DFT results

AM05 gives ZnMg$_{2}$Te$_{3}$ (P-3m1, #164) a mean atomic volume of 25.0 Å³/atom.
GGA-PBEsol gives CsAsN2 (Fd-3m) (remark: doubtful: two programs disagree under PBEsol) a mean atomic volume of 16.7 Å³/atom.
WC gives sphalerite-type cadmium(II) selenide (-1% uniaxial strain along [110]) a mean atomic volume of 28.0 Å³/atom. In experiments on unstrained CdSe (P63mc), the volume is 28.05 Å³/atom (diffraction).
GGA-PBEsol predicts that MoTiSi$_{2}$C$_{4}$ (P3m1, #156) (at 4 GPa) has a mean atomic volume of 11.3 Å³/atom.
SevenNet-0 (machine-learned potential) predicts that Hf2Ti2CN3 (P-3m1) has a mean atomic volume of 11.0 Å³/atom.
HSE06 hybrid DFT predicts that HgO$_{2}$ (mercuric peroxide) (Pa-3, #205) has a mean atomic volume of 13.6 Å³/atom. Measurements on HgO2 (Pbca) find a volume of 14.62 Å³/atom (diffraction).
r2SCAN meta-GGA gives SnCuZr (P-6m2, #187) a mean atomic volume of 18.8 Å³/atom.
HISS predicts that ordered Sr$_{3}$Si$_{0.5}$Ge$_{0.5}$O (Imm2, #44) has a mean atomic volume of 25.4 Å³/atom.
MS-PBEl gives TiScP (P4/nmm, #129) a mean atomic volume of 16.8 Å³/atom.
SCC-DFTB (tight binding) predicts that 3C-elemental silver (+1% uniaxial strain along [110]) has a mean atomic volume of 19.3 Å³/atom. As measured, unstrained Ag (Fm-3m) has a volume of 16.87 Å³/atom (diffraction).
AM05 predicts that PdAuSn (I4mm) has a mean atomic volume of 17.7 Å³/atom.
PET-OMAD-S (machine-learned potential) predicts that GaW$_{2}$P (P4mm, #99) has a mean atomic volume of 14.4 Å³/atom.
PET-MAD-S 1.6+D3(BJ) (machine-learned potential) gives NiCaF$_{6}$ (R-3, #148) (+3% uniaxial strain along [1-100]) a mean atomic volume of 12.9 Å³/atom.
r2SCAN meta-GGA gives RhNb$_{3}$ (Fm-3m, #225) a mean atomic volume of 16.7 Å³/atom. In the lab, RhNb3 (Pm-3n) shows a volume of 16.73 Å³/atom (diffraction).
r2SCAN meta-GGA gives ordered Hf$_{0.75}$Zr$_{0.25}$ (Pmm2, #25) a mean atomic volume of 22.6 Å³/atom.
DFT-LDA gives tetragonal magnesium dihydride a mean atomic volume of 9.7 Å³/atom. As measured, it has a volume of 10.27 Å³/atom (diffraction).